First-principles data

O₃PbZr (No. 99), ε_biax = +1.5% in the (001) plane
functional: HSE06@PBE
calculated smallest direct gap: 3.543 eV

NbSe₂Te₂W (No. 156)
functional: LDA+SOC
remark: doubtful: it includes the strain energy of another functional's geometry
formation energy: -0.46 eV/atom

ordered Hf₀.₅Zr₀.₅Ge₀.₅Si₀.₅O₄ (No. 82)
functional: PET-MAD-S 1.6+D3(BJ) (machine-learned potential)
volume: 10.0 Å³/atom

In2GaPSb2 (P3m1)
functional: PET-MAD-S 1.6 (machine-learned potential)
shear modulus (Hill average): 24.90 GPa
Young's modulus (Hill average): 64.00 GPa
elastic constant C11: 85.38 GPa
elastic constant C12: 31.99 GPa
elastic constant C13: 29.02 GPa
elastic constant C33: 96.56 GPa

Al₁₀Cu₄Ru (No. 166)
functional: DFT (PBEsol)
lattice constant a: 4.057 Å
lattice constant c: 50.17 Å
density: 4.353 g/cm³
mean distance to the nearest neighbour: 2.485 Å
shortest distance from Cu to its first shell of neighbours: 2.473 Å
longest distance from Cu to its first shell of neighbours: 2.550 Å

S₄TiV, ultrathin sheet, in the HfVS₄ lattice
functional: DFT-LDA
density of states within about 0.2 eV of the Fermi level: 0.599 states/eV per atom
spin polarisation near the Fermi level: 86.75 %
largest spin moment on one atom: 0.944 μB

PbSSeSn (No. 156)
functional: PET-OMat-S (machine-learned potential)
remark: doubtful: it includes the strain energy of another functional's geometry
formation energy: -0.41 eV/atom

Ag3Cu5O4 (Cm), -1.5% biaxial strain in the (001) plane
functional: vdW-DF-cx
remark: doubtful: the gap is so narrow that the bands may be inverted
mean electron effective mass: 0.68 m_e

α-CdO₄S (No. 31), +3% (100) biaxial strain, out-of-plane dimension fixed
functional: DFT (PBE)
remark: doubtful
hole mass (harmonic mean over directions): 6.364 m_e

MoSSe (No. 164)
functional: r2SCAN+rVV10
volume: 19.5 Å³/atom

tetragonal O₃PbTi (No. 99)
functional: PW91
volume: 13.9 Å³/atom
experimental value: volume = 12.67 Å³/atom (158 K, diffraction)

NSc (No. 225)
functional: DFT (PBEsol)
remark: without LO-TO splitting
highest zone-center phonon frequency: 305 cm-1
experimental value: NSc (Fm-3m): highest zone-centre phonon = 340.7 cm⁻¹ (film, spectroscopic ellipsometry)

NSiVZr (No. 160)
functional: MACE-MPA-0 (machine-learned potential)
bulk modulus: 124 GPa

Bi₂K₃PS₆ (No. 164)
functional: rev-vdW-DF2
remark: doubtful: the gap is so narrow that the bands may be crossed or inverted
calculated band gap: 0.04 eV

CoP₂V₂ (No. 58)
functional: DFT (PBE)
calculated gap between filled and empty bands at the mesh's k-points, which can be wider than the band gap (0 if under 0.1 eV): 0.00 eV

Hg3PO4Br (P213)
functional: DFT (PBEsol)
hole mass (harmonic mean over directions): 2.748 m_e